monoclinic sulfurous anhydride (#15) by rVV10 → volume 14 Å^3/atom; vs experimental value: SO2 (Aea2): volume 18.45 Å³/atom (143 K, diffraction)
rhombohedral Bi2 Se6 Sr3 (#166), [1-100] axis strained uniaxially by -1% by r²SCAN+D3(BJ)-ATM → energy relative to the unstrained structure 0.577 meV/atom, tension-positive uniaxial stress -0.620 GPa
hexagonal Co1 Cr1 Ge1 (#194) by HISS (remark: doubtful: it relaxed to a cell whose proportions differ from the given one's by over 8%) → density of states within about 0.2 eV of the Fermi energy 0.448 states/eV per atom, spin polarization P close to the Fermi level -26.16 %, maximum site-projected spin moment 3.786 μ_B
GaAl2P2As (Imm2) by r2SCAN meta-GGA → volume 21 Å^3/atom
cubic Pd3 Ru1 Si8 (#221) by HSE06 hybrid DFT → softest optical mode frequency at q = 0 (negative if unstable) 102.0 cm⁻¹
Cd2Ta2O7 (Fd-3m) by r2SCAN meta-GGA (remark: without LO-TO splitting) → highest phonon wavenumber at q = 0 (without LO–TO splitting) 922 cm⁻¹
monoclinic B1 Ga1 N1 Sb1 (#8) by BEEF-vdW → volume 16 Å^3/atom
trigonal Be2 Cd6 Se5 Te3 (#156) by SCAN (remark: doubtful: it includes the strain energy of another functional's geometry) → heat of formation -0.6 eV per atom
SAt (P-1), on the lattice of SeAt by r²SCAN+D3(BJ) → calculated minimum direct band gap 1.022 eV
SnGeMo2O8 (Imm2) by BLYP (remark: not the ground state) → magnetic moment 0.3 Bohr magnetons per atom
chalcopyrite magnesium silicon arsenide by evGW0@r²SCAN → calculated energy gap 1.7 eV; vs experimental value: band gap 1.83 eV
tetragonal Cl4 H2 K1 Tl1 (#97) by DFT (PBEsol) → volume 23 Å^3/atom
monoclinic Ga2 S1 Se1 (#8) by r²SCAN+D3(BJ) → average of the 4 shortest interatomic distances from the Ga site 2.419 angstrom
trigonal Cd3 S1 Te3 Zn1 (#156) by r2SCAN meta-GGA → hole effective mass (harmonic mean over directions) 0.260 m0
tetragonal Ge1 Na2 Te4 Zn1 (#82) by HSE06 hybrid DFT → calculated minimum direct band gap 2.079 eV, hole effective mass (harmonic mean over directions) 0.423 m0
tetragonal Fe1 Mn4 (#87) by HSE06 hybrid DFT (remark: not the ground state; doubtful) → density of states within about 0.2 eV of the Fermi energy 0.706 states/eV per atom
hexagonal B2 Ca1 Co3 (#191) by DFT (PBEsol) (remark: without LO-TO splitting) → highest phonon wavenumber at q = 0 (without LO–TO splitting) 647 cm⁻¹
trigonal Pt2 S2 Se4 Zr1 (#156), +4.5% [11-20]/[1-100] shear strain by DFT-LDA → density of states within about 0.2 eV of the Fermi energy 0.136 states/eV per atom
tetragonal Ga4 Hf1 Sc3 Ta4 (#107), [100] axis strained uniaxially by -4.5% by r2SCAN meta-GGA → density of states within about 0.4 eV of the Fermi energy 0.673 states/eV per atom, tension-positive uniaxial stress -13.12 GPa
SnGe4 (C2/m) by DFT-LDA → density of states within about 0.4 eV of the Fermi energy 0.074 states/eV per atom
tetragonal In1 K5 O2 S1 (#123) by HSE06 hybrid DFT (remark: without LO-TO splitting) → highest phonon wavenumber at q = 0 (without LO–TO splitting) 406 cm⁻¹
monoclinic Ge3 Pb4 Sn1 (#8) by DFT (PBEsol) → volume 30 Å^3/atom
cubic Al1 Cu1 Ga1 Ru1 (#216), using the RuPdGaAl cell parameters by r2SCAN meta-GGA → mean nearest-neighbour distance 2.610 angstrom, average of the 8 shortest interatomic distances from the Cu site 2.610 angstrom
tetragonal Ag3 Au1 Ca2 In2 (#115) by DFT (PBEsol) → volume 21 Å^3/atom